DFT results

In experiments on LiI (P63mc), the optical gap is 6.12 eV (film, exciton spectrum). We ran HSE06@PBE on LiI [P63mc] (+4.5% shear strain between [11-20] and [0001]) (remark: doubtful: the cells may differ in a second way, such as a distortion that only some of them made, so their differences needn't come from the stated change) and found that its calculated lowest direct bandgap is 5.223 eV.

When KLaS2 [R-3m] is calculated with TPSS, the calculated lowest direct bandgap is 3.002 eV.

When MgZn2Se2Te [P3m1] is calculated with DFT (PBE), the calculated lowest direct bandgap is 0.821 eV.

When Li2SiN2 [I4/mmm] (at the lattice parameters of Li2CN2) is calculated with GW (G₀W₀@PBE), the calculated lowest direct bandgap is 2.899 eV.

When TiNiSi [F-43m] (uniaxial strain ∥ [001]: -1.2%) is calculated with DFT (PBEsol), the calculated lowest direct bandgap is 1.194 eV.

As measured, MgGeN2 (Pna21) has a band gap of 4.28 eV (film, optical transmittance). When MgGeN2 [R3m] (+1.2% biaxial strain in the (0001) plane) is calculated with HSE06@PBE, the calculated lowest direct bandgap is 1.303 eV.

Experimentally, unstrained Mg2Si (Fm-3m) has a smallest direct gap of 2.17 eV (roughly, at 77 K, by reflectivity). When antifluorite Mg2Si (uniaxial strain ∥ [110]: -2.25%) is calculated with hybrid DFT (HSE06) (remark: doubtful: the step to a band edge, which was taken from another method's bands, may not hold here), the calculated lowest direct bandgap is 2.503 eV.

We ran PBE0@PBE on AlBN2 [R3m] (-1% uniaxial strain along [0001]) and found that its calculated lowest direct bandgap is 6.066 eV.

Experimentally, KF (rocksalt, Fm-3m) at ambient pressure has a band gap of 10.7 eV. We ran hybrid DFT (HSE06) on KF [Fm-3m] (under an applied pressure of 15 GPa) and found that its calculated lowest direct bandgap is 9.975 eV.

Experimentally, unstrained CaS (NaCl type, Fm-3m) has a smallest direct gap of 5.34 eV (single crystal, 2 K, direct gap at X point). We ran PBE+D3(BJ) on rock-salt CaS [Fm-3m] (+1.2% uniaxial strain along [001]) and found that its calculated lowest direct bandgap is 3.093 eV.

In the lab, NaCl (Fm-3m) shows a band gap of 8.75 eV (rock salt, mostly low-temperature values). When rock salt NaCl is calculated with GW (G₀W₀@PBE), the calculated lowest direct bandgap is 8.085 eV.

When unstrained ZnTe (F-43m) is measured, the band gap is 2.26 eV (bulk). We ran PBE0 on ZnTe [F-43m] ((001)-plane biaxial strain: +1%, cell clamped out of plane) and found that its calculated lowest direct bandgap is 2.773 eV.

When NaNCS [R3m] is calculated with r2SCAN+SOC, the calculated lowest direct bandgap is 4.743 eV.

Experiment gives unstrained SrS (NaCl structure, Fm-3m) a smallest direct gap of 4.83 eV (2 K, at X). When B1 SrS (strained +1.5% in shear between [001] and [110]) is calculated with r2SCANh, the calculated lowest direct bandgap is 3.906 eV.

In the lab, GaSb (F-43m) shows a band gap of 0.68 eV (zinc-blende, direct). We ran PBE0 on zinc blende GaSb and found that its calculated lowest direct bandgap is 1.643 eV.

We ran HSE06+D3(BJ) on BeZnSeTe [P3m1] and found that its calculated lowest direct bandgap is 2.417 eV.

In experiments on unstrained NaBr (rock-salt, Fm-3m), the band gap is 7.5 eV (approximate). When NaCl-type NaBr (uniaxial strain ∥ [001]: -2%) is calculated with HSE06@PBE, the calculated lowest direct bandgap is 5.348 eV.

When SnGeSSe [R3m] is calculated with revPBE, the calculated lowest direct bandgap is 0.170 eV.

When CdCS3 [R-3c] is calculated with PBE0@PBE, the calculated lowest direct bandgap is 3.034 eV.

When Al0.5In0.5P (alloy, F-43m) is measured, the smallest direct gap is 2.69 eV (film, 5 K). We ran GW (G₀W₀@PBEsol) on InAlP2 [P-4m2] and found that its calculated lowest direct bandgap is 2.391 eV.

Experimentally, unstrained BAs (zinc blende, F-43m) has a smallest direct gap of 4.12 eV (300 K, spectroscopic ellipsometry). We ran GW (G₀W₀@PBE) on cubic BAs [F-43m] (-2.25% uniaxial strain along [110]) and found that its calculated lowest direct bandgap is 3.742 eV.

We ran GW (G₀W₀@PBE) on Cd2SSe [P3m1] and found that its calculated lowest direct bandgap is 1.524 eV.

As measured, AlN (2H, P63mc) at ambient pressure has a band gap of 6.2 eV (300 K). When w-AlN (under an applied pressure of 4.5 GPa) is calculated with optB88-vdW, the calculated lowest direct bandgap is 4.487 eV.

When CsBrF6 [R-3] is calculated with PBE0@PBE, the calculated lowest direct bandgap is 6.094 eV.